DFT results

DFT-PBEsol run on alpha-CaB4O7 finished: computed energy gap = 5.7 eV
DFT-PBEsol run on monoclinic Li2ZnSnSe4 [No. 7] finished: computed minimum direct energy gap = 1.55 eV; vs measured: band gap 2.0 eV (powder, diffuse reflectance)
HSE06+D3 run on tetragonal Na5Al3F14 [No. 128] finished: computed energy gap = 9.2 eV
LC-ωPBE run on rock-salt PbSe [Fm-3m], on the r2SCAN+rVV10 structure finished: computed minimum direct energy gap = 4.41 eV; vs measured: smallest direct gap 0.29 eV (rocksalt, 300 K)